PbZnSiO4 (Pna21): theory against experiment

### Density
| source | value | notes |
|---|---|---|
| r2SCAN | 6.12 g/cm³ | calculated |
| experiment | 5.9 g/cm³ | larsenite, printed as specific gravity |

### Volume
| source | value | notes |
|---|---|---|
| r2SCAN | 14.14 Å³/atom | calculated |
| experiment | 14.13 Å³/atom | diffraction |